{"formula": "tetragonal ThCo11", "sg": "I41/amd, tetragonal", "xc": "r²SCAN", "max. atomic moment [μB]": 1.95, "magnetization [T]": 1.38, "abs(P(EF)) [%]": 47, "FM stabilisation energy against the most favourable competing order [meV per magnetic atom]": 226}
{"formula": "FeAl3O6", "sg": "R-3c", "xc": "r2SCAN+U", "mean atomic volume [Å3/atom]": 8.9}
{"formula": "tetragonal BaCu2O2", "sg": "I41/amd, tetragonal", "xc": "r²SCAN", "theoretical density [g cm⁻³]": 5.98, "formation energy ΔEcp relative to the most competing phases [meV/atom]": -4, "cohesive energy Ec [eV per atom]": 4.60}
{"formula": "hexagonal CsCd2Zn2Sb3", "sg": "P63/mmc, hexagonal", "xc": "r2SCAN+rVV10", "theoretical density [g cm⁻³]": 5.79, "formation energy ΔEcp relative to the most competing phases [meV/atom]": 44, "cohesive energy Ec [eV per atom]": 2.12}
{"formula": "trigonal RbBi2F7", "sg": "P-3m1, trigonal", "xc": "r²SCAN", "theoretical density [g cm⁻³]": 6.83, "formation energy ΔEcp relative to the most competing phases [meV/atom]": 76, "cohesive energy Ec [eV per atom]": 3.79}
{"formula": "hexagonal Ti2TaWC4", "sg": "P63/mmc, hexagonal", "xc": "r²SCAN", "formation energy from the elements [eV per atom]": -0.73}
{"formula": "cubic MnF3", "sg": "Pm-3m, cubic", "xc": "HSE06", "calculated bandgap [eV]": 0.57}
{"formula": "FeO2", "sg": "I-42d", "xc": "r2SCAN+U", "mean atomic volume [Å3/atom]": 14.7, "measured": "FeO2 (P1): volume = 14.21 Å³/atom (diffraction)"}
{"formula": "orthorhombic NiBi2", "sg": "Pmma, orthorhombic", "xc": "r2SCAN+rVV10", "formation energy from the elements [eV per atom]": 0.06}
{"formula": "tetragonal YThFe4Ge4", "sg": "P4/mmm, tetragonal", "xc": "r²SCAN", "theoretical density [g cm⁻³]": 8.00, "cohesive energy Ec [eV per atom]": 4.87, "DOS(EF) [per eV per atom]": 0.265}
{"formula": "hexagonal NiTa3S6", "sg": "P63/mcm, hexagonal", "xc": "r2SCANh", "total magnetic moment per atom [Bohr magnetons per atom]": 0.13}
{"formula": "trigonal Na3BrCl2", "sg": "P-3m1, trigonal", "xc": "HSE06", "calculated bandgap [eV]": 5.47}
{"formula": "rhombohedral Hf3N4", "sg": "R-3, rhombohedral", "xc": "GGA-PBE", "theoretical density [g cm⁻³]": 7.88, "formation energy ΔEcp relative to the most competing phases [meV/atom]": 416, "cohesive energy Ec [eV per atom]": 6.93, "measured": "Hf3N4 (cubic (c-Hf3N4), I-43d): density = 13.06 g/cm³"}
{"formula": "tetragonal SrLaNiO4", "sg": "I4mm, tetragonal", "xc": "r2SCAN+U", "remark": "the magnetic order is undecided", "max. atomic moment [μB]": 1.19, "magnetization [T]": 0.13, "abs(P(EF)) [%]": 100, "FM stabilisation energy against the most favourable competing order [meV per magnetic atom]": 1}
{"formula": "CsPrHgSe3", "sg": "Cmcm", "xc": "r²SCAN", "mean atomic volume [Å3/atom]": 33.7, "measured": "volume = 31.99 Å³/atom (153 K, diffraction)"}
{"formula": "monoclinic MnScF6", "sg": "C2/m, monoclinic", "xc": "r²SCAN", "calculated bandgap [eV]": 0.56}
{"formula": "CdI2-type VI2", "xc": "r2SCAN+rVV10", "total magnetic moment per atom [Bohr magnetons per atom]": 0.00}
{"formula": "monoclinic YCCl", "sg": "C2/m, monoclinic", "xc": "r2SCAN+rVV10", "shear modulus [GPa]": 19, "Young's modulus of elasticity [GPa]": 49}
{"formula": "tetragonal LaCoGeH", "sg": "P4/nmm, tetragonal", "xc": "r²SCAN", "theoretical density [g cm⁻³]": 6.95, "cohesive energy Ec [eV per atom]": 4.35}
{"formula": "orthorhombic CsHgMnCl5", "sg": "Imma, orthorhombic", "xc": "r2SCAN+rVV10", "mean atomic volume [Å3/atom]": 27.7}
{"formula": "NiAs-type MgTe", "sg": "P63/mmc, hexagonal", "xc": "HSEsol", "formation energy from the elements [eV per atom]": -1.01, "measured": "MgTe (wurtzite (B4), P63mc): formation enthalpy = -208 kJ/mol, or -1.08 eV/atom (298 K)"}
{"formula": "LiGaGe2", "sg": "C2221", "xc": "r²SCAN", "theoretical density [g cm⁻³]": 4.69, "formation energy ΔEcp relative to the most competing phases [meV/atom]": 55, "cohesive energy Ec [eV per atom]": 3.23}
{"formula": "orthorhombic TiV2Si4Sb2", "sg": "Cmcm, orthorhombic", "xc": "GGA-PBE", "theoretical density [g cm⁻³]": 5.89, "formation energy ΔEcp relative to the most competing phases [meV/atom]": 74, "cohesive energy Ec [eV per atom]": 4.79, "DOS(EF) [per eV per atom]": 0.26}
{"formula": "orthorhombic Gd2B3", "sg": "Cmcm, orthorhombic", "xc": "r²SCAN", "total magnetic moment per atom [Bohr magnetons per atom]": 2.96}
{"formula": "BaCaSn", "sg": "Pnma", "xc": "mBJ", "mBJ-calculated energy gap Eg [eV]": 0.53}
{"formula": "tetragonal USi2", "sg": "I41/amd, tetragonal", "xc": "r²SCAN", "max. atomic moment [μB]": 2.13, "magnetization [T]": 0.00, "abs(P(EF)) [%]": 0.0, "FM stabilisation energy against the most favourable competing order [meV per magnetic atom]": -16}
{"formula": "rhombohedral Rb2KAu7", "sg": "R3m, rhombohedral", "xc": "r²SCAN", "total magnetic moment per atom [Bohr magnetons per atom]": 0.00}
{"formula": "HoTaOs2", "sg": "Fm-3m", "xc": "GGA-PBE", "shear modulus [GPa]": 92, "Young's modulus of elasticity [GPa]": 240}
{"formula": "Cu2O(SO4)", "sg": "Fddd", "xc": "r²SCAN", "calculated minimum direct band gap [eV]": 1.36}
{"formula": "cubic Li2ThHg", "sg": "Fm-3m, cubic", "xc": "r²SCAN", "formation energy from the elements [eV per atom]": -0.04}
{"formula": "Ba2SrI6", "sg": "P-62m", "xc": "HSE06", "calculated minimum direct band gap [eV]": 3.70}
{"formula": "hexagonal Sc3Hf2Pt3", "sg": "P63/mcm, hexagonal", "xc": "r²SCAN", "mean atomic volume [Å3/atom]": 19.5}